First-principles data

Q: What does PBEsol give for AsI6MgNa in P312, trigonal?
A: The elastic stiffness coefficient c33 is 20.11 GPa, the elastic stiffness coefficient c44 is 4.91 GPa, the νH is 0.309, the polycrystalline longitudinal elastic wave velocity vl is 2.372 km s⁻¹, the S-wave velocity of the polycrystalline material is 1.246 km s⁻¹ and the Debye temperature (elastic) is 125.8 K.

Q: What does r2SCAN give for MgCd2Zn4Te7 in R3m?
A: The electron band mass is 0.12 mₑ.

Q: What does LDA give for strontium hexafluorosilicate in R-3, rhombohedral?
A: The mean atomic volume is 11.7 A^3/atom.

Q: What does r2SCAN give for intermetallic Li3MgRh4Zn4 in Cm, monoclinic?
A: The formation energy from the elements is -0.31 eV/atom.

Q: What does vdW-DF-C09 give for Ti6In2N in P-3m1 (remark: doubtful: it includes the strain energy of another functional's geometry)?
A: The formation energy from the elements is -0.68 eV/atom.

Q: What does r2SCAN+rVV10 give for Pd3Ge in P63/mmc?
A: The mean atomic volume is 14.6 A^3/atom.

Task: estimate the G0W0+BSE result for O8S2Sn in C2/m, monoclinic (at 2 gigapascals).
Answer: binding energy Eb of the lowest-energy direct exciton 1.120 eV and refractive index at 589 nm including excitonic effects 1.720

Q: What does PBEsol+DMFT give for Cr4N in Pm-3m?
A: The maximum PM-phase persistent d-shell moment is 1.179 μ_B, the maximum equal-time d-shell moment is 2.522 μ_B and the quasiparticle mass renormalisation is 1.733.

Task: estimate the r2SCAN+SOC result for intermetallic HfTiNbSn in P4mm, tetragonal.
Answer: average DOS within approximately ±0.2 eV of the Fermi level 0.660 states/eV per atom and Fermi velocity averaged over the Fermi surface 3.875 10⁵ m/s

Q: What does PBEsol give for BaLaFeRuO6 in P-421m?
A: The formation energy from the elements is -2.19 eV/atom.

Task: estimate the SevenNet-l3i5 (machine-learned potential) result for AgOScSe in P4/nmm, tetragonal.
Answer: minimum optical phonon frequency ω_min at the Γ point (imaginary modes negative) -45.56 cm⁻¹

Task: estimate the r2SCAN result for intermetallic TaNbNi in Fmmm, orthorhombic.
Answer: mean atomic volume 15.5 A^3/atom

Q: What does r2SCAN give for intermetallic YHfPt2 in P4/mmm, tetragonal?
A: The average DOS within approximately ±0.2 eV of the Fermi level is 0.661 states/eV per atom, the Fermi velocity averaged over the Fermi surface is 4.948 10⁵ m/s, the G_Hill is 39.10 GPa, the isotropic Young's modulus in the Voigt–Reuss–Hill (VRH) scheme is 107.6 GPa, the elastic stiffness coefficient c11 is 200.2 GPa and the elastic stiffness coefficient c12 is 114.7 GPa.

Task: estimate the r2SCAN result for ZnGeSe in P3m1.
Answer: calculated band gap 0.00 eV

Q: What does r2SCAN give for Cs2ZnSi (cesium zinc silicide) in Cmcm, orthorhombic (-3% equibiaxial strain in (001)) (remark: doubtful)?
A: The electron band mass is 0.59 mₑ.

Task: estimate the r2SCAN+D3(BJ) result for C16H6N4O4 in P2_1, monoclinic (at 3 gigapascals).
Answer: largest O–ligand distance in the first coordination shell 1.228 Å and dilatation ΔV/V -11.98 %

Task: estimate the PET-OMAD-S (machine-learned potential) result for SrMgSn2Se4 (strontium magnesium tin selenide) in Cmmm, orthorhombic.
Answer: bulk elastic modulus 52 GPa

Task: estimate the r2SCAN result for AsGa5S3Sb2 in Pmm2, orthorhombic.
Answer: mean atomic volume 25.8 A^3/atom

Task: estimate the BLYP result for iron monoboride in Pnma, orthorhombic (spin-restricted) (remark: doubtful: it includes the strain energy of another functional's geometry).
Answer: energy difference E − E(FM start) 135.5 meV per Fe atom

Q: What does HSE06+D3 give for carbon dioxide-III (remark: doubtful: two programs disagree under rVV10)?
A: The mean atomic volume is 15.2 A^3/atom.
In experiments on CO2 (Pa-3), the volume is 14.82 Å³/atom (150 K, diffraction).

Q: What does PBEsol give for PtZn7 in Fm-3m (+1% biaxial strain in the (110) plane)?
A: The calculated band gap is 0.00 eV.

Q: What does PBEsol give for Al5As4Ga3Sb4 in Cm, monoclinic?
A: The minimum optical phonon frequency ω_min at the Γ point (imaginary modes negative) is 38.33 cm⁻¹.

Q: What does PBEsol give for F2LiO4Sb3 in Amm2, orthorhombic (remark: doubtful: two programs disagree under PBEsol)?
A: The electron band mass is 0.50 mₑ.

Q: What does MACE-MPA-0 (machine-learned potential) give for Mg2ZnHgSe4 in Cm (+2% uniaxial strain along [100])?
A: The strain-induced change in total energy is 2.089 meV per atom and the uniaxial tensile stress (negative in compression) is 1.236 GPa.

Q: What does r2SCAN+rVV10 give for YMoN2 in R-3m?
A: The average DOS within approximately ±0.2 eV of the Fermi level is 0.402 states/eV per atom and the Fermi velocity averaged over the Fermi surface is 4.133 10⁵ m/s.

Q: What does r2SCAN give for InB2NSb2 in P3m1?
A: The ρ_calc is 6.181 g cm⁻³, the mean nearest-neighbour (NN) spacing is 2.014 Å, the cell length a is 3.667 Å, the lattice parameter c is 9.089 Å and the average distance from the In site to its 3 nearest neighbors is 2.240 Å.

Q: What does GFN1-xTB (tight binding) give for Ga4NP3 in P3m1 (at 3 GPa)?
A: The mean atomic volume is 19.6 A^3/atom.

Q: What does PBEsol+U give for tausonite (strontium titanate) (-2.4% equibiaxial strain in (111))?
A: The calculated minimum direct band gap is 2.482 eV.
In experiments on unstrained SrTiO3 (cubic perovskite, Pm-3m), the smallest direct gap is 3.75 eV (Γ-Γ).

Q: What does r2SCAN+SOC give for chromium nitride in I4/mmm, tetragonal (-2% equibiaxial strain in (110))?
A: The calculated band gap is 0.00 eV.

Task: estimate the r2SCAN+SOC result for lanthanum tantalate in Pbca, orthorhombic (-2.4% equibiaxial strain in (001)).
Answer: hole eff. mass (directional harmonic avg.) 1.035 mₑ, strain-induced change in total energy 17.29 meV per atom and average in-plane stress (σxx + σyy)/2 (tensile > 0) -8.327 GPa

Q: What does OFR2 give for intermetallic Mn4FePtNi4 in P4mm, tetragonal (+1.6% equibiaxial strain in (001))?
A: The total magnetic moment per atom is 1.98 Bohr magnetons per atom.

Task: estimate the r2SCAN result for V3N in P6322.
Answer: ρ_calc 6.078 g cm⁻³, mean nearest-neighbour (NN) spacing 1.963 Å, cell length a 4.805 Å, lattice parameter c 4.560 Å and average distance from the V site to its 2 nearest neighbors 1.963 Å
Measurements on V3N (hexagonal) find a density of 5.98 g/cm³.